DFT results

At the PET-MAD-S 1.6 (machine-learned potential) level, Ag2GeSSe2 (Imm2) shows a softest optical mode frequency at q = 0 (negative if unstable) of 28.90 1/cm.

According to PBEsol+SOC, DyV₂O₆ (P3̄1m, #162) has a density of states within about 0.2 eV of the Fermi energy of 1.129 states/eV per atom, a maximum site-projected spin moment of 4.678 μ_B and a max. abs. orbital moment on a single atom of 2.815 μ_B.

According to LDA, MoRh₂Zn (I4/mmm, #139) has a density of states within about 0.2 eV of the Fermi energy of 0.718 states/eV per atom and an avg. Fermi velocity vF of 3.162 10⁵ m/s.

At the HSE06 level, CoSnCl₅F (P1, #1) (pressure: 2 GPa) shows a net magnetization of 0.38 μB/atom.

At the MACE-MPA-0 (machine-learned potential) level, TaMnIrNi (Pmmm) (remark: without LO-TO splitting) shows a highest-frequency Γ mode without LO–TO splitting of 231 1/cm.

According to r²SCAN, ordered Ba₀.₅Sr₀.₅AgAs (P3̄m1, #164) (cell parameters taken from BaSrAg₂P₂) has a mean nearest-neighbour (NN) spacing of 2.827 Å and an average As-site bond length (3 nearest neighbors) of 2.571 Å.

At the PET-OMat-S (machine-learned potential) level, ordered In₀.₈Ga₀.₂P₀.₈As₀.₂ (Imm2, #44) shows an arithmetic mean of the Voigt and Reuss shear moduli of 32.34 GPa, an E_VRH of 81.99 GPa, a polycrystalline Poisson's ratio ν (Hill average) of 0.268, a HV (empirical estimate) of 4.884 GPa, a longitudinal sound velocity vl (polycrystalline) of 4.669 km/s and a speed of sound (shear waves, polycrystal) of 2.631 km/s.

As measured, Y2O3 (Ia-3) has a band gap of 5.6 eV (approximate value). According to M06-SX, A-type Y2O3 (P-3m1) has a calculated band gap of 6.12 eV.

At the HSE06 level, BaSrSn2N4 (I-4) (-0.5% uniaxial strain along [110]) shows a calculated lowest direct band-gap energy E_dir of 2.283 eV.

At the HSE06 level, SrMg2H6 (P4/mmm) shows a calculated lowest direct band-gap energy E_dir of 3.774 eV.

At the HSE06 level, Mg₂ZnAs₂ (P3m1, #156) shows a calculated lowest direct band-gap energy E_dir of 1.460 eV.

At the HSE06 level, Ru3AgNi2 (P3m1) (remark: doubtful) shows an arithmetic mean of the Voigt and Reuss shear moduli of 57.58 GPa, an E_VRH of 157.5 GPa, a C11 of 415.9 GPa, a C12 of 140.5 GPa, a C13 of 97.69 GPa and a C33 of 308.4 GPa.

Experimentally, Ba2Fe2OSe2F2 (I4/mmm) has a volume of 19.08 Å³/atom (293 K, diffraction). At the LDA level, Ba₂Fe₂OSe₂F₂ (I4/mmm, #139) shows a cell volume per atom of 17.7 Å^3/atom.

At the PET-MAD-S 1.6 (machine-learned potential) level, ordered Mg₀.₂₅Cd₀.₇₅Se₀.₂₅Te₀.₇₅ (Pmm2, #25) shows an arithmetic mean of the Voigt and Reuss shear moduli of 12.76 GPa, an E_VRH of 34.54 GPa, a polycrystalline Poisson's ratio ν (Hill average) of 0.354, a longitudinal sound velocity vl (polycrystalline) of 3.301 km/s, a speed of sound (shear waves, polycrystal) of 1.569 km/s and a θD from the mean sound velocity of 163.9 K.

According to HISS, RhSn (P6₃/mmc, #194) has a density of states within about 0.2 eV of the Fermi energy of 0.270 states/eV per atom.

According to r²SCAN, lead zirconate (Ima2, #46) has a softest optical mode frequency at q = 0 (negative if unstable) of 28.17 1/cm.

At the HSE06 level, CaPbCdO₂ICl (Cm, #8) (remark: doubtful: it includes the strain energy of another functional's geometry) shows a formation enthalpy of -1.62 eV per atom.

According to PET-OMAD-S (machine-learned potential), Ba₄AsTe₂I (I4/mmm, #139) has a formation enthalpy of -1.60 eV per atom.

According to SevenNet-l3i5 (machine-learned potential), Nb₂MoCo (P4/mmm, #123) (+1.2% axial strain in the [001] direction) has a cell volume per atom of 16.1 Å^3/atom.

According to r²SCAN, YTiCu2 (P4/mmm) (on the lattice of YTiRu2) has a density of states within about 0.2 eV of the Fermi energy of 0.861 states/eV per atom, an avg. Fermi velocity vF of 2.959 10⁵ m/s, a spin polarization near EF of 35.74 %, a maximum site-projected spin moment of 0.477 μ_B, an isotropically averaged Drude plasma energy of 4.116 eV and an ab-plane unscreened plasma frequency of 4.468 eV.

At the PBEsol level, Zr4N2SbS (P-6m2) shows an arithmetic mean of the Voigt and Reuss shear moduli of 85.44 GPa, an E_VRH of 219.9 GPa, a C11 of 250.0 GPa, a C12 of 116.7 GPa, a C13 of 135.4 GPa and a C33 of 279.0 GPa.

At the LC-ωPBE level, ordered In₀.₄Ga₀.₆As₀.₈Sb₀.₂ (Cm, #8) shows a calculated lowest direct band-gap energy E_dir of 5.336 eV.

At the rev-vdW-DF2 level, Pb3PtS7Te (R3m) shows a C44 of 1.30 GPa and a polycrystalline Poisson's ratio ν (Hill average) of 0.418.

According to r²SCAN, CdScAsSe (R3m, #160) has a CBM effective mass of 0.22 m_0.